Computed values

At the PBEsol level, FeCoB [Cm] (-1.6% uniaxial strain along [010]) shows a density of states within about 0.4 eV of the Fermi level of 0.885 states/eV per atom, a spin polarisation near the Fermi level of -27.23 %, a largest spin moment on one atom of 1.909 μB, an energy relative to the unstrained cell of 2.103 meV/atom and a uniaxial stress, positive in tension of -4.958 GPa.
According to PBE, the Pt-Ni compound PtNi$_{4}$ [C2/m] (NSP calculation) (remark: doubtful) has a density of states within about 0.4 eV of the Fermi level of 1.967 states/eV per atom.
At the LDA level, Sr3CoFe2O6 [P4/mmm] shows a density of states within about 0.4 eV of the Fermi level of 0.537 states/eV per atom, a spin polarisation near the Fermi level of -64.23 % and a largest spin moment on one atom of 2.051 μB.
Measurements on NaVO2 (C2/m) find an ordered moment of 0.98 μB (powder, for V). At the PBEsol level, NaVO$_{2}$ (sodium vanadium oxide) [C2/m] shows a density of states within about 0.4 eV of the Fermi level of 0.549 states/eV per atom and a largest spin moment on one atom of 1.484 μB.
According to LDA (VWN), Ti3CN2 [C2/m] has a density of states within about 0.4 eV of the Fermi level of 0.348 states/eV per atom.
According to r²SCAN, Mo$_{3}$WSi$_{8}$ (molybdenum tungsten silicide) [Immm] has a density of states within about 0.4 eV of the Fermi level of 0.097 states/eV per atom.
According to r²SCAN, CoAgAl2 [P4/mmm] (no spin) has a density of states within about 0.4 eV of the Fermi level of 0.452 states/eV per atom and an energy relative to the ferromagnetic start of 121.1 meV per Co atom.
According to PBE, CuSe [Cmcm] (+0.75% uniaxial strain along [001]) has a density of states within about 0.4 eV of the Fermi level of 0.379 states/eV per atom, an energy relative to the unstrained cell of 0.309 meV/atom and a uniaxial stress, positive in tension of 0.743 GPa.